First-principles data

| formula | space group | theory | cell volume per atom [A^3/atom] | expt. |
|---|---|---|---|---|
| Mg4V2O9 (magnesium vanadium oxide) | No. 165 | r2SCAN+U | 9.9 | - |
| intermetallic SrNiSn4 | No. 63 | r²SCAN | 24.6 | - |
| MgB9N | R-3m | HSE06 | 7.8 | volume 7.96 Å³/atom (293 K, diffraction) |
| La18 Mn8 Sb36 Si1 | No. 5 | r²SCAN | 29.7 | - |
| CaSc2S4 (calcium scandium sulfide) | No. 62 | r²SCAN | 20.8 | volume 20.63 Å³/atom (diffraction) |
| kesterite copper zinc tin selenide | - | r2SCAN+rVV10 | 22.8 | Cu2ZnSnSe4 (I-42m): volume 22.93 Å³/atom (diffraction) |
| SrInP (strontium indium phosphide) | No. 62 | r2SCANh | 27.6 | - |
| Ti8Sb (titanium antimonide) | No. 139 | r²SCAN | 17.6 | - |
| intermetallic Th2Hg | No. 140 | r²SCAN | 29.6 | volume 29.13 Å³/atom (diffraction) |
| intermetallic Sr3Ag2In3 | No. 63 | r²SCAN | 29.6 | - |
| Cu32Cd15CoO64 (copper cadmium cobalt oxide) | No. 1 | r2SCAN+U | 10.6 | - |
| intermetallic La3Ag5Zn6 | No. 71 | r²SCAN | 20.5 | - |
| Sc5Se8 (scandium selenide) | No. 12 | r2SCAN+rVV10 | 24.5 | - |
| Sr2ZnN2 (strontium zinc nitride) | No. 139 | r2SCAN+rVV10 | 18.8 | volume 19.24 Å³/atom (diffraction) |
| Lu2ZrO5 (lutetium zirconium oxide) | No. 15 | r²SCAN | 13.7 | - |
| As1 Be1 Ge1 P1 | No. 9 | r²SCAN | 18.6 | - |
| intermetallic HfPt6Pb | No. 123 | r²SCAN | 16.7 | - |
| Mg2CdSe3 | Cc | r2SCAN+rVV10 | 26.7 | - |
| intermetallic Fe5Sn7 | No. 107 | r²SCAN | 19.5 | - |
| C2 La1 Li1 O6 | No. 15 | r2SCAN+rVV10 | 11.2 | - |
| intermetallic Tl7Bi | No. 139 | r2SCAN+rVV10 | 29.6 | - |
| stannite Cu2HgSnS4 | - | r²SCAN | 21.3 | - |
| Mo2N | P63/mmc | r²SCAN | 12.0 | Mo2N (I41/amd): volume 11.76 Å³/atom (diffraction) |
| cubic spinel zinc indate | - | HSEsol | 12.4 | - |